Calculated properties

Q: What does r2SCAN give for Ti8CdCu3 (C2/m) (+1.2% uniaxial strain along [001])?
A: The V/N is 16.1 A^3/atom.

Q: What does r2SCAN give for Mg2Pb3S3Se2 (Imm2)?
A: The V/N is 24.4 A^3/atom.

Q: What does LDA give for Ba2S6SnTi (P4mm) (remark: doubtful: it relaxed to a cell whose proportions differ from the given one's by over 8%)?
A: The V/N is 23.3 A^3/atom.

Task: estimate the PET-MAD-S 1.6 (machine-learned potential) result for Ga4HfTi2 (Immm) (at 16 GPa).
Answer: V/N 14.6 A^3/atom

Task: estimate the MS-PBEl result for Ge2Mo (P6222).
Answer: V/N 15.0 A^3/atom
Experiment gives Ge2Mo (Pnma) a volume of 15.65 Å³/atom (diffraction).

Q: What does WC give for Co2Mg3 (P-3m1)?
A: The V/N is 17.0 A^3/atom.

Q: What does AM05 give for NaSbSr (P63/mmc) (ε_[1-100] = +1%, uniaxial)?
A: The V/N is 31.4 A^3/atom.

Task: estimate the HSE06 result for CMo2 (I4/mcm).
Answer: V/N 11.5 A^3/atom

Q: What does HSE06 give for GaIr2Zn (Fm-3m)?
A: The V/N is 13.7 A^3/atom.

Q: What does r2SCAN give for Mg6Pb2SSe4Te3 (Fmm2)?
A: The V/N is 31.2 A^3/atom.

Q: What does HSE06 give for BeMgTe4Zn2 (P3m1)?
A: The V/N is 28.4 A^3/atom.

Task: estimate the LDA result for Ge2NiPdPt2 (P3m1) (at 4.5 GPa).
Answer: V/N 14.2 A^3/atom

Task: estimate the HSE06 result for LaRu2Si2 (I4/mmm).
Answer: V/N 17.7 A^3/atom

Q: What does r2SCAN give for AgBa2O4Y (P4/mmm) (at 20 GPa)?
A: The V/N is 17.0 A^3/atom.

Task: estimate the BEEF-vdW result for O8TiZr3 (Cmmm).
Answer: V/N 12.6 A^3/atom

Task: estimate the LDA result for NZn4 (Pm-3m).
Answer: V/N 13.2 A^3/atom

Task: estimate the PET-OMat-S (machine-learned potential) result for Sr2AgCd (P21/m).
Answer: V/N 34.2 A^3/atom

Q: What does SevenNet-0 (machine-learned potential) give for GaLuO3 (Cmcm)?
A: The V/N is 10.7 A^3/atom.

Q: What does HSE06+D3 give for As2Ge3Sb (C2/m)?
A: The V/N is 25.4 A^3/atom.

Task: estimate the PET-OMAD-S (machine-learned potential) result for Mg2Pt3Sc2 (R-3m).
Answer: V/N 18.3 A^3/atom

Task: estimate the rev-vdW-DF2 result for Mo2STe7V2 (P3m1) (ε_[0001] = +1%, uniaxial).
Answer: V/N 24.4 A^3/atom

Task: estimate the SevenNet-0 (machine-learned potential) result for CMgNb2 (R3m).
Answer: V/N 16.0 A^3/atom

Task: estimate the r²SCAN+D3(BJ) result for CaAu2GeS2Se2 (C2) (+2.4% biaxial strain in the (100) plane).
Answer: V/N 24.8 A^3/atom

Task: estimate the r2SCAN result for rutile WO2 (P42/mnm).
Answer: V/N 11.1 A^3/atom
In the lab, WO2 (P21/c) shows a volume of 11.09 Å³/atom (diffraction).